Computed values

1. TiWMn in I4mm, #107: PBEsol atomic volume 13.8 Å^3/atom
2. Zr4GeCdC2 in P-6m2, #187: MS-B86bl atomic volume 17.5 Å^3/atom
3. Na4TeO5 in I4, #79, (110) in-plane biaxial strain of +0.5%: PET-OMAD-S (machine-learned potential) atomic volume 13.3 Å^3/atom; vs measured: unstrained Na4TeO5 (P-1): volume 11.88 Å³/atom (diffraction)
4. Ti4Ni4GeSi3 in Pm, #6: PET-OMat-S (machine-learned potential) atomic volume 13.4 Å^3/atom
5. C18H16N4O2 in P-1, at 6 GPa: rVV10 atomic volume 7.3 Å^3/atom; vs measured: C18H16N4O2 (P-1) at ambient pressure: volume 9.43 Å³/atom (293 K, diffraction)
6. Mg6TiO8 in Fm-3m, #225: r²SCAN atomic volume 9.9 Å^3/atom
7. PbZn4S3Se2 in Imm2, #44: HSE06 atomic volume 23.8 Å^3/atom
8. Cr3Co7 in C2/m, #12: r²SCAN (remark: doubtful: a missing or small moment may come from starting with too little spin, or none) atomic volume 10.3 Å^3/atom
9. Ir2Rh3Ag in P3m1, #156, +0.75% axial strain in the [0001] direction: PBEsol atomic volume 14.3 Å^3/atom
10. GaAl3SbPAs2 in Imm2, #44, Imm2 ordering, 50% unlike pairs: GFN1-xTB (tight binding) atomic volume 22.5 Å^3/atom
11. V2TiSi2C5 in P3m1: PET-OMat-S (machine-learned potential) atomic volume 11.5 Å^3/atom
12. Ba4SnBr10 in I4/m, #87: r²SCAN atomic volume 37.0 Å^3/atom